First-principles data

When R-Nb2O5 (+1% uniaxial strain parallel to [010]) is calculated with SevenNet-l3i5 (machine-learned potential), the mean atomic volume is 14.8 Å³ per atom. Measurements on unstrained Nb2O5 (C2/m) find a volume of 14.64 Å³/atom (diffraction). When w-BN [P63mc] (+1.5% biaxial strain in the (0001) plane) is calculated with GLLB-SC, the calculated bandgap energy is 7.87 eV. In experiments on unstrained BN (hexagonal, P63/mmc), the band gap is 6.4 eV (approximate). We ran RPBE on ordered Sn0.5Ge0.5 [P63/mmc] (remark: doubtful) and found that its DOS at the Fermi level is 0.461 states/eV per atom and its mean magnitude of the group velocity on the Fermi surface is 10.44 10⁵ m/s. When WNbSi2 [Immm] is calculated with PET-OMat-S (machine-learned potential), the mean atomic volume is 15.3 Å³ per atom.